First-principles data

r2SCANh run on Al2Zr5O13 (P2/m) finished: electronic part of the relative permittivity (ε_el) = 2.89, frequency of the lowest Γ-point optical mode = 34 cm-1, ω_max(Γ) with LO–TO splitting = 1140 cm-1
r2SCANh run on NbKO3 (R-3, rhombohedral) finished: electronic part of the relative permittivity (ε_el) = 3.46, frequency of the lowest Γ-point optical mode = 119 cm-1, ω_max(Γ) with LO–TO splitting = 818 cm-1; vs measured: NbKO3 (Amm2): electronic permittivity 4.69
r2SCAN+U run on V2HfO7 (R-3, rhombohedral) finished: electronic part of the relative permittivity (ε_el) = 3.86
HSE06, on the structure from r2SCAN+rVV10 run on MnMg4Te4S (I-4, tetragonal) finished: electronic part of the relative permittivity (ε_el) = 5.01
PBE0 run on CaSi4C3N10 (P2, monoclinic) finished: electronic part of the relative permittivity (ε_el) = 3.19, frequency of the lowest Γ-point optical mode = -15 cm-1, ω_max(Γ) with LO–TO splitting = 2502 cm-1
r2SCANh run on rhombohedral AlBiO3 finished: electronic part of the relative permittivity (ε_el) = 5.15, frequency of the lowest Γ-point optical mode = 72 cm-1, ω_max(Γ) with LO–TO splitting = 760 cm-1
r2SCAN run on RaLa4Ti4O15 (P-3c1) finished: electronic part of the relative permittivity (ε_el) = 5.60, frequency of the lowest Γ-point optical mode = 43 cm-1, ω_max(Γ) with LO–TO splitting = 750 cm-1, average frequency ω_avg of the polar lattice vibrations = 96 cm-1
HSE06 run on TiZrPb2O6 (R3m, rhombohedral) finished: electronic part of the relative permittivity (ε_el) = 5.64, frequency of the lowest Γ-point optical mode = 40 cm-1, ω_max(Γ) with LO–TO splitting = 815 cm-1; vs measured: PbZr0.5Ti0.5O3 (perovskite, P4mm): electronic permittivity 5.64 (film, spectroscopic ellipsometry)
r2SCAN run on Mg3P2 (Ia-3, cubic) finished: electronic part of the relative permittivity (ε_el) = 6.41, frequency of the lowest Γ-point optical mode = 103 cm-1, ω_max(Γ) with LO–TO splitting = 412 cm-1, average frequency ω_avg of the polar lattice vibrations = 275 cm-1
r2SCAN run on Ba3BO4F (I4/mcm, tetragonal) finished: electronic part of the relative permittivity (ε_el) = 3.72, frequency of the lowest Γ-point optical mode = -60 cm-1, ω_max(Γ) with LO–TO splitting = 882 cm-1
r2SCANh run on AlRe3O12 (R3) finished: electronic part of the relative permittivity (ε_el) = 2.55, frequency of the lowest Γ-point optical mode = 42 cm-1, ω_max(Γ) with LO–TO splitting = 1075 cm-1
HSE06 run on TiCuGdLaO6 (P2_1, monoclinic) finished: electronic part of the relative permittivity (ε_el) = 4.87, frequency of the lowest Γ-point optical mode = 73 cm-1, ω_max(Γ) with LO–TO splitting = 775 cm-1, average frequency ω_avg of the polar lattice vibrations = 175 cm-1, refractive index for light polarised along the slowest principal axis = 2.23